LaIn2SiGe (space group I4mm) by DFT-r2SCAN => D(E) averaged from about 0.2 eV below to about 0.2 eV above E_F 0.522 states/eV per atom
body-centered cubic gold by CHGNet 0.3.0 (machine-learned potential) => mean atomic volume 18.2 Å³/atom; vs experimental value: Au (Fm-3m): volume = 16.96 Å³/atom (diffraction)
aluminum antimonide, under biaxial strain of +1.5% in the (111) plane by DFT-PBEsol => elastic strain energy 4.547 meV per atom, mean in-plane normal stress in the tension-positive convention 1.652 GPa
Sn3GeSe8 (space group P2/m) by HSE06+D3(BJ) (remark: doubtful: it includes the strain energy of another functional's geometry) => total energy with respect to the P-3m1-ordered phase 1.010 meV per atom
Al4PAs2Sb (space group R3m), ε_[0001] = +0.5%, uniaxial by DFT-PBEsol => mean atomic volume 23.8 Å³/atom
Cu2InGaSe4 (space group I-42m), ε_[001] = +0.75%, uniaxial by AM05 => elastic strain energy 0.151 meV per atom, uniaxial stress (tension positive) 0.282 GPa
sodium chromite (space group C2/m), under biaxial strain of +1.5% in the (001) plane by PET-OMat-S (machine-learned potential) => mean atomic volume 11.0 Å³/atom
SrZrO2I2 (space group P4mm) by SevenNet-0+D3(BJ) (machine-learned potential) => ΔH_f -2.58 eV per atom
2H-MoSSe (space group P63mc) by r2SCAN+D3(BJ) => energy relative to the P-6m2 ordering with 35% unlike pairs -5.074 meV per atom
Sr2ZrSnO6 (space group P4/m) by DFT-HSE06 => calculated E_g (direct) 5.678 eV
BaSrSbCl (space group P4/mmm) by DFT-HSE06 => calculated VBM–CBM gap 0.24 eV
BeZnO2 (space group P3m1) by PBE0@PBE => calculated VBM–CBM gap 4.69 eV
Ti2S3Se, two-dimensional structure by r2SCAN+rVV10 => electron affinity 5.68 eV
LaPbAlTiO6 (space group P42/mmc), -2% biaxial strain in the (001) plane by DFT-r2SCAN (remark: doubtful) => electron effective mass m* 1.41 m0
MnFePtNi5 (space group P4/mmm), (100) plane strained biaxially by -3%, remaining dimensions unchanged by optB88-vdW => D(E) averaged from about 0.2 eV below to about 0.2 eV above E_F 0.855 states/eV per atom, spin polarisation near the Fermi level -21.15 %, largest atomic spin magnetic moment 2.990 μB
Heusler MgNi2In by WC => D(E) averaged from about 0.2 eV below to about 0.2 eV above E_F 0.586 states/eV per atom, average electron speed at the Fermi level 5.841 10⁵ m/s